[r2SCAN+D3(BJ)] C9H5N [P-1], at 2 GPa: V/N = 9.5 Å³ per atom; vs experiment: C9H5N (P-1) at ambient pressure: volume 11.57 Å³/atom (173 K, diffraction)
[r2SCAN] ScHOSe [P21/m]: V/N = 14.4 Å³ per atom
[PBEsol] NbWCN [P3m1]: V/N = 10.6 Å³ per atom
[PET-MAD-S 1.6 (machine-learned potential)] K2CuAuI6 [I4/mmm]: V/N = 38.7 Å³ per atom
[SevenNet-0 (machine-learned potential)] Mn7Ni [Pmmm], +4.5% biaxial strain in the (001) plane: V/N = 10.9 Å³ per atom
[MACE-MPA-0 (machine-learned potential)] NaLiTlPO4 [I-4]: V/N = 14.0 Å³ per atom
[BEEF-vdW] In3Ga4P3Sb4 [R3m], +1.5% uniaxial deformation along [0001]: V/N = 29.3 Å³ per atom
[mBEEF] ordered Zr0.8Ti0.2O [C2/m]: V/N = 13.1 Å³ per atom
[PBEsol] NbInF3 [Pm-3m]: V/N = 15.4 Å³ per atom
[HSE06+D3(BJ)] TiSnTaS6 [P3m1], -0.5% uniaxial deformation along [11-20]: V/N = 19.2 Å³ per atom
[r2SCAN] ordered Zr0.5Ti0.5Pt5 [C2/m]: V/N = 15.6 Å³ per atom
[vdW-DF2] ordered Hg0.75Zn0.25S0.5Te0.5 [P3m1], (0001) in-plane biaxial strain of -1.2%: V/N = 32.3 Å³ per atom
[PBEsol] Al6Ge5 [R-3c]: V/N = 20.1 Å³ per atom
[r2SCAN+D3(BJ)] thiourea (thiocarbamide) [Pnma], at 3 GPa: V/N = 9.0 Å³ per atom; vs experiment: CH4N2S (Pnma) at ambient pressure: volume 11.27 Å³/atom (diffraction)
[r2SCAN+rVV10] Au7Cu [Fmmm]: V/N = 16.6 Å³ per atom
[PBEsol] CoCu6 [R-3]: V/N = 11.2 Å³ per atom
[r2SCAN] ordered NaBa0.5Sr0.5BO3 [Cm], (100) in-plane biaxial strain of -1%: V/N = 12.7 Å³ per atom
[HSE06] CaNaAuGeS4 [C2]: V/N = 23.9 Å³ per atom
[PBEsol] beta1-trinickel silicide, (110) in-plane biaxial strain of -2%: V/N = 10.1 Å³ per atom
[PET-OMAD-S (machine-learned potential)] Ta5Cr2 [R-3m]: V/N = 15.8 Å³ per atom
[r2SCAN] ordered Zn0.5Cd0.5S0.25Se0.5Te0.25 [Amm2]: V/N = 26.3 Å³ per atom
[r2SCAN] MgLi2TiS4 [I-42m]: V/N = 21.4 Å³ per atom
[CHGNet 0.3.0 (machine-learned potential)] Ag2SiS3 [P21/c], +2% uniaxial deformation along [010]: V/N = 22.4 Å³ per atom
[PBEsol] YScCu2O4 [P-3m1], -1.2% biaxial strain in the (0001) plane: V/N = 13.6 Å³ per atom
[HSE06+D3] ScSiSe3 [P-31m]: V/N = 24.9 Å³ per atom
[r2SCAN] Sr2PdGa3 [P63/mmc]: V/N = 22.0 Å³ per atom
[vdW-DF-cx] COTe [R3m]: V/N = 27.6 Å³ per atom
[r2SCAN+D3(BJ)+SOC] FrKNaP [P-3m1] (remark: doubtful: it relaxed to a cell whose proportions differ from the given one's by over 8%): V/N = 35.9 Å³ per atom
[r2SCAN+SOC] LaCu5 [F-43m]: V/N = 15.2 Å³ per atom
[MEAM (force field)] Ni3Fe2Co2 [Imm2]: V/N = 11.3 Å³ per atom
[r2SCAN] wurtzite GaP [P63mc]: V/N = 20.2 Å³ per atom; vs experiment: GaP (F-43m): volume 20.24 Å³/atom (diffraction)
[SevenNet-l3i5 (machine-learned potential)] Ba2Nb5O9 [P4/mmm], (100) in-plane biaxial strain of +0.75%: V/N = 14.0 Å³ per atom; vs experiment: unstrained Ba2Nb5O9 (P4/mmm): volume 13.29 Å³/atom (diffraction)